SrMg2N2 in P-3m1 / HSE06 hybrid DFT / theoretical smallest valence-to-conduction band separation at the same k-point 2.88 eV
Lu2O2(CN2) in P-3m1 / HSE06 hybrid DFT / theoretical smallest valence-to-conduction band separation at the same k-point 5.16 eV / ρ 7.57 g/cm³ / energy relative to competing phases -36 meV/atom
wurtzite zinc telluride in P63mc / HSEsol / theoretical smallest valence-to-conduction band separation at the same k-point 2.26 eV / theoretical electronic band gap E_g with SOC included 1.94 eV / ρ 5.72 g/cm³ / energy relative to competing phases 5 meV/atom [expt.: ZnTe (P63mc): band gap 2.3 eV (nanostructure, micro-photoluminescence of single nanowires at room temperature); ZnTe (cubic, F-43m): density 5.636 g/cm³ (single crystal, 298 K)]
monoclinic Rb2B2Se7 in C2/c / HSE06 hybrid DFT / theoretical smallest valence-to-conduction band separation at the same k-point 2.90 eV / theoretical electronic band gap E_g with SOC included 2.80 eV
monoclinic Mg6Se5S in C2/m / HSE06 hybrid DFT / theoretical smallest valence-to-conduction band separation at the same k-point 2.88 eV / ρ 3.98 g/cm³ / energy relative to competing phases 20 meV/atom
trigonal Pb3Mg3(TeO6)(PO4)2 in P321 / r2SCANh / theoretical smallest valence-to-conduction band separation at the same k-point 4.84 eV / theoretical electronic band gap E_g with SOC included 4.38 eV / ρ 5.77 g/cm³ / energy relative to competing phases -9 meV/atom [expt.: band gap 4.96 eV (trigonal), density 5.774 g/cm³ (trigonal, polycrystal, calculated from X-ray cell)]
spinel cadmium aluminum oxide in Fd-3m / HSE06 hybrid DFT / theoretical smallest valence-to-conduction band separation at the same k-point 4.49 eV / theoretical electronic band gap E_g with SOC included 4.49 eV
Hg2GeO4 in Pnma / HSE06 hybrid DFT / theoretical smallest valence-to-conduction band separation at the same k-point 1.60 eV / ρ 7.37 g/cm³ / energy relative to competing phases 69 meV/atom
kesterite AZTS / HSE06 hybrid DFT / theoretical smallest valence-to-conduction band separation at the same k-point 1.69 eV / theoretical electronic band gap E_g with SOC included 1.68 eV / ρ 4.71 g/cm³ / energy relative to competing phases -18 meV/atom [expt.: density 4.822 g/cm³ (pirquitasite, X-ray density, natural mineral)]
rhombohedral Ca2TeI2 in R-3m / HSE06+D3 / theoretical smallest valence-to-conduction band separation at the same k-point 4.16 eV / ρ 4.38 g/cm³ / energy relative to competing phases 4 meV/atom
VTe4 in P4/mcc / HSE06 hybrid DFT / theoretical smallest valence-to-conduction band separation at the same k-point 0.64 eV / theoretical electronic band gap E_g with SOC included 0.26 eV
HgCdTeSe in R3m / HSE06+D3 / theoretical smallest valence-to-conduction band separation at the same k-point 0.48 eV / ρ 7.05 g/cm³ / energy relative to competing phases 39 meV/atom
monoclinic antimony orthophosphate in P21/c / vdW-DF-cx / theoretical smallest valence-to-conduction band separation at the same k-point 4.14 eV
orthorhombic RbCaZrF7 in Cmcm / HSE06 hybrid DFT / theoretical smallest valence-to-conduction band separation at the same k-point 8.45 eV
aluminate sodalite Cd4Al6O12Te / HSE06 hybrid DFT / theoretical smallest valence-to-conduction band separation at the same k-point 3.88 eV / ρ 4.27 g/cm³ / energy relative to competing phases -50 meV/atom
rhombohedral C3A in R3c / HSE06 hybrid DFT / theoretical smallest valence-to-conduction band separation at the same k-point 5.62 eV
cubic samarium zirconate in Fd-3m / r2SCANh (remark: 4f levels left out) / theoretical smallest valence-to-conduction band separation at the same k-point 4.72 eV
trigonal lutetium oxysulphide in P-3m1 / HSE06 hybrid DFT / theoretical smallest valence-to-conduction band separation at the same k-point 4.24 eV [expt.: band gap 4.48 eV (powder, diffuse reflectance)]
anduoite (ruthenium diarsenide) / HSE06 hybrid DFT / theoretical smallest valence-to-conduction band separation at the same k-point 1.55 eV / theoretical electronic band gap E_g with SOC included 0.97 eV [expt.: band gap 0.69 eV (powder, temperature-dependent resistivity)]
tetragonal Mg4Te3Se in P-4m2 / HSE06 hybrid DFT / theoretical smallest valence-to-conduction band separation at the same k-point 3.06 eV
orthorhombic BaPdS2 in Cmcm / HSE06 hybrid DFT / theoretical smallest valence-to-conduction band separation at the same k-point 1.19 eV
double perovskite LiLa2TaO6 / HSE06 hybrid DFT / theoretical smallest valence-to-conduction band separation at the same k-point 5.67 eV / theoretical electronic band gap E_g with SOC included 5.63 eV / ρ 7.19 g/cm³ / energy relative to competing phases 9 meV/atom
α-Bi2O2(SeO3) / HSE06 hybrid DFT / theoretical smallest valence-to-conduction band separation at the same k-point 4.23 eV
AlSb in F-43m / HSE06 hybrid DFT / theoretical smallest valence-to-conduction band separation at the same k-point 2.31 eV / theoretical electronic band gap E_g with SOC included 1.54 eV [expt.: smallest direct gap 2.3 eV (zincblende, 295 K, critical point E0, electroreflectance), band gap 1.58 eV (zincblende, 300 K)]
orthorhombic Ca2In2S5 in Pnma / r2SCAN meta-GGA / theoretical smallest valence-to-conduction band separation at the same k-point 2.17 eV
orthorhombic Rb2TeS in Pnma / HSE06 hybrid DFT / theoretical smallest valence-to-conduction band separation at the same k-point 2.71 eV
tetragonal Ag4O3 in I41/amd / HSE06 hybrid DFT / theoretical smallest valence-to-conduction band separation at the same k-point 1.34 eV / ρ 7.00 g/cm³ / energy relative to competing phases 107 meV/atom
orthorhombic Ag2SnTe2Se in Cmc21 / HSE06 hybrid DFT / theoretical smallest valence-to-conduction band separation at the same k-point 0.54 eV
olivine-type Mg2SnS4 / HSE06 hybrid DFT / theoretical smallest valence-to-conduction band separation at the same k-point 3.31 eV / theoretical electronic band gap E_g with SOC included 3.29 eV / ρ 3.21 g/cm³ / energy relative to competing phases 3 meV/atom [expt.: band gap 2.05 eV (orthorhombic, approximate), density 3.237 g/cm³ (orthorhombic, single crystal, calculated from X-ray cell)]
monoclinic Ag2CdSiTeS3 in Cm / HSE06 hybrid DFT / theoretical smallest valence-to-conduction band separation at the same k-point 1.73 eV
scheelite-type yttrium orthoarsenate in I41/a / HSE06 hybrid DFT / theoretical smallest valence-to-conduction band separation at the same k-point 6.14 eV / theoretical electronic band gap E_g with SOC included 6.13 eV
monoclinic Ag2Al2Te3Se in C2 / r2SCAN+rVV10 / theoretical smallest valence-to-conduction band separation at the same k-point 1.63 eV